rev-vdW-DF2 predicts that Pb₇GeO₈ [Cm] ((001) in-plane biaxial strain of +2%) has a volume of 18.9 Å3/atom.
DFT (PBE) predicts that Hf3Ge3N8 [R3] has a volume of 13.6 Å3/atom.
r2SCAN meta-GGA gives Zn₂SnGeO₆ [R3] ((0001) in-plane biaxial strain of +3%) a volume of 10.7 Å3/atom.
r2SCAN meta-GGA predicts that Ru₃Ir [Pmm2] ((010) in-plane biaxial strain of -0.75%) has a volume of 13.6 Å3/atom.
r²SCAN+D3(BJ) predicts that alpha-stannous oxide [P4/nmm] has a volume of 17.2 Å3/atom. Experimentally, SnO (P4/nmm) has a volume of 17.46 Å³/atom (diffraction).
r2SCAN meta-GGA gives TiMo₃N₄ [P2/m] ((001) in-plane biaxial strain of +1.6%) a volume of 10.1 Å3/atom.
DFT-LDA predicts that Cd₃S₂Te [P3m1] has a volume of 26.5 Å3/atom.
CHGNet 0.3.0+D3(BJ) (machine-learned potential) predicts that Mg₂ZnO₃ [Immm] ((001) in-plane biaxial strain of +1.5%) has a volume of 9.7 Å3/atom.